DFT results

3C-SiC (110), 7.7 Å slab, dangling bonds saturated with H by GGA-PBE => electron affinity (EA) 3.04 eV
BeHgCdTe3 (11-20) (No. 156), 6.7-Å-thick slab by GGA-PBE => electron affinity (EA) 3.92 eV
rutile SnO2 (110) (No. 136), 13.5-Å-thick slab by r²SCAN => electron affinity (EA) 6.62 eV [lab value: SnO2 (P42/mnm): electron affinity = 4.8 eV]
PtZrS2Se2, sheet by r²SCAN (remark: doubtful) => electron affinity (EA) 4.97 eV
InBP2 (11-20) (No. 160), 7.3-Å-thick slab by LDA => electron affinity (EA) 4.66 eV
B2Te5 (I4/m), (100) surface, 7.6 Å film by HSE06 => electron affinity (EA) 3.85 eV
α-cristobalite-like CO2 (P41212), (100) surface, 6.1 Å film by GGA-PBE => electron affinity (EA) 4.35 eV
NbN (110) (No. 109), 7.1-Å-thick slab by GGA-PBEsol => electron affinity (EA) 2.76 eV
Mg2ZnO3 (Immm), (001) surface, 13.6 Å film by GGA-PBE => electron affinity (EA) 2.96 eV
LaYO3 (P3m1), (11-20) surface, 5.7 Å film by GGA-PBE => electron affinity (EA) 1.40 eV
laurionite-type HPbOBr (100), 3.6-Å-thick slab by HSE06 => electron affinity (EA) 2.96 eV
BiSbSeTe2 (R3m), sheet, 3 layers by revPBE+D3(BJ) (remark: doubtful) => electron affinity (EA) 4.60 eV
CsCl-type CsI (Pm-3m), (110) surface, 16.5 Å film by revPBE+D3 => electron affinity (EA) 1.35 eV [lab value: CsI (Pm-3m): electron affinity = 0.1 eV]
GaInSe2 (No. 160), sheet, 3L by PBE0@PBE (remark: doubtful) => electron affinity (EA) 4.40 eV
Ge2SSe (No. 26), sheet, 4L by rev-vdW-DF2 (remark: doubtful) => electron affinity (EA) 3.70 eV
wurtzite GaP (11-20) (No. 186), 7.6-Å-thick slab by LDA => electron affinity (EA) 4.09 eV [lab value: GaP (F-43m): electron affinity = 3.8 eV]
Ga2NP (11-20) (No. 156), 5.3-Å-thick slab by optB88-vdW => electron affinity (EA) 4.78 eV
SrH2 (111) (No. 225), 10.2-Å-thick slab by GGA-PBEsol => electron affinity (EA) 2.69 eV
BiSbTe3 (No. 160), sheet, 1 monolayer by LDA => electron affinity (EA) 4.30 eV
Bi2Te2S, sheet by PBE0@PBE => electron affinity (EA) 4.41 eV
zinc-blende AlP (F-43m), (110) surface, 9.7 Å film by r²SCAN => electron affinity (EA) 4.56 eV
AgHF2 (11-20) (No. 166), 5.5-Å-thick slab by GGA-PBEsol => electron affinity (EA) 3.92 eV
zinc-blende HfC (F-43m), (110) surface, 3.6 Å film by revTPSS => electron affinity (EA) 2.98 eV
Al4GaP5 (100) (No. 119), 5.8-Å-thick slab by revPBE+D3(BJ) => electron affinity (EA) 5.02 eV
BiSnSbTe4, neutral Te vacancy (next to 3 Sb and 3 Sn) in a sheet, 28-atom simulation cell by LAK => electron affinity (EA) 3.92 eV
BiNaO2 (001) (No. 11), 6.5-Å-thick slab by r²SCAN (remark: doubtful: the cells may differ in a second way, such as a distortion that only some of them made, so their differences needn't come from the stated change) => electron affinity (EA) 1.81 eV
AlGaN2 (11-20) (No. 156), 6.3-Å-thick slab by RPBE => electron affinity (EA) 3.47 eV
TlGeF3 (P21/m), sheet, 2 layers by HSE06@PBE => electron affinity (EA) 2.23 eV
BAlP2 (11-20) (No. 160), 7.0-Å-thick slab by GGA-PBE => electron affinity (EA) 4.57 eV
TiNiCl6 (No. 146), sheet, 1 monolayer by GGA-PBE => electron affinity (EA) 5.58 eV
InY4N5 (010) (No. 71), 7.3-Å-thick slab by optB88-vdW => electron affinity (EA) 2.86 eV
MgZnSe2 (P3m1), (11-20) surface, 4.1 Å film by HSE06@PBE => electron affinity (EA) 3.05 eV